[PET-OMat-S (machine-learned potential)] Ag2MgGeS4 [I-42m, No. 121]: elastic stiffness c44 = 24.80 GPa, Hill-averaged Poisson ratio = 0.355, longitudinal sound velocity v_l (polycrystalline) = 4.451 km/s, aggregate shear-wave velocity V_S = 2.109 km/s, Θ_D (elastic) = 248.8 K
[r2SCAN meta-GGA] C54 titanium disilicide [Fddd, No. 70]: a-axis lattice constant = 4.784 Å, cell parameter along the b axis = 8.238 Å, cell parameter along the c axis = 8.518 Å, theoretical density = 4.117 g/cm3, average nearest-neighbor distance ⟨d_NN⟩ = 2.528 Å, minimum first-shell distance around Ti = 2.547 Å [experiment: a = 4.8, b = 8.268, c = 8.552 Å (diffraction, on the paper's own axes), density 4.043 g/cm³]
[GGA-PBEsol] platinum monosulfide [P42/m, No. 84], ε_biax = -1% in the (100) plane: average volume per atom = 16.7 A^3/atom [experiment: unstrained PtS (P42/mmc): volume 18.36 Å³/atom (diffraction)]
[PBEsol+DMFT] Ir2NiSe4 [C2/m, No. 12], uniaxial strain ∥ [001]: -1.6%: maximum PM-phase persistent d-shell moment = 0.447 μ_B, maximum equal-time d-shell moment = 1.045 μ_B, quasiparticle mass renormalisation = 1.681
[PBEsol+DMFT] AgCu4CoSn2 [Pmm2]: maximum PM-phase persistent d-shell moment = 0.867 μ_B, maximum equal-time d-shell moment = 1.552 μ_B, quasiparticle mass renormalisation = 1.935
[r2SCAN meta-GGA] Nb3Au [Pm-3n], -3.6% biaxial strain in the (001) plane: average volume per atom = 16.9 A^3/atom [experiment: unstrained Nb3Au (Pm-3n): volume 17.56 Å³/atom (diffraction)]
[r2SCAN-L] NbPt2Se5Te [P3m1]: computed band gap = 0.00 eV
[optB88-vdW] lead titanium oxide [R-3c, No. 167]: onset of the high-absorption region (α ≥ 10/μm) = 2.580 eV, reflectivity R(λ = 589 nm) = 29.30 %, n(589 nm) = 3.360, extinction coefficient at 589 nm = 0.041, n(193 nm) = 2.423, extinction coefficient at 193 nm = 2.141 [experiment: PbTiO3 (P4mm): refractive index 2.668 (ceramic, at 633 nm, 300 K, ellipsometry)]
[r2SCAN+rVV10] Ga3N2Sb [R32, No. 155]: effective mass of electrons = 0.53 mₑ
[r2SCAN meta-GGA] Rh4Mg2SrSi4 [I-42m, No. 121], P = 5 GPa: average volume per atom = 17.1 A^3/atom
[WC] BiZr2As [R-3m, No. 166]: N(E) within ~0.2 eV of E_F = 0.469 states/eV per atom, mean Fermi velocity ⟨v_F⟩ = 3.670 10⁵ m/s
[PET-OMat-S (machine-learned potential)] Bi5GaHg2 [Cm, No. 8]: formation energy from the elements = 0.11 eV/atom
[r2SCAN+rVV10] Pb4AtI7 [Cm, No. 8]: effective mass of electrons = 0.33 mₑ
[SevenNet-l3i5 (machine-learned potential)] CuSrSe2 [Cmcm, No. 63], ε_biax = +1.2% in the (001) plane: E(ε) − E(0) = 1.573 meV atom⁻¹, mean in-plane normal stress in the tension-positive convention = 0.755 GPa
[OFR2] TaTiN [P4/nmm]: N(E) within ~0.2 eV of E_F = 0.857 states/eV per atom
[rev-vdW-DF2] AlInSe3 [Cmc21, No. 36], ε_biax = +3% in the (010) plane: computed band gap = 0.55 eV
[SevenNet-0 (machine-learned potential)] AlCo3WMo2Ge2 [Pm, No. 6] (remark: doubtful: it relaxed to a cell whose proportions differ from the given one's by over 8%): formation energy from the elements = -0.18 eV/atom
[GFN1-xTB (tight binding)] wurtzite indium(III) nitride [P63mc, No. 186], ε_biax = +2.25% in the (0001) plane, all other strains zero: E(ε) − E(0) = 9.115 meV atom⁻¹, mean in-plane normal stress in the tension-positive convention = 3.561 GPa
[optB88-vdW] HNiS2 [Pmn21]: computed band gap = 0.00 eV
[DFT-LDA] InAl3As2Bi2 [P3m1, No. 156], lattice fixed to that of InAl3As2Sb2: N(E) within ~0.2 eV of E_F = 0.128 states/eV per atom
[GGA-PBEsol] Ni7V [P-6m2, No. 187]: theoretical density = 9.085 g/cm3, average nearest-neighbor distance ⟨d_NN⟩ = 2.452 Å, a-axis lattice constant = 4.939 Å, cell parameter along the c axis = 3.996 Å, average distance from the V site to its 12 nearest neighbors = 2.465 Å
[HSE06+D3(BJ)] Ta2WS4Se2 [P-6m2, No. 187], ε_biax = -4.5% in the (0001) plane: computed band gap = 0.00 eV
[rev-vdW-DF2] Y2LaCaTe4 [P2/m, No. 10], uniaxial strain ∥ [001]: +1.6%: N(E) within ~0.2 eV of E_F = 0.504 states/eV per atom, E(ε) − E(0) = 0.784 meV atom⁻¹, uniaxial stress (tension positive) = 0.556 GPa
[DFT-LDA] AlAg2Ca [P63/mmc, No. 194]: N(E) within ~0.2 eV of E_F = 0.412 states/eV per atom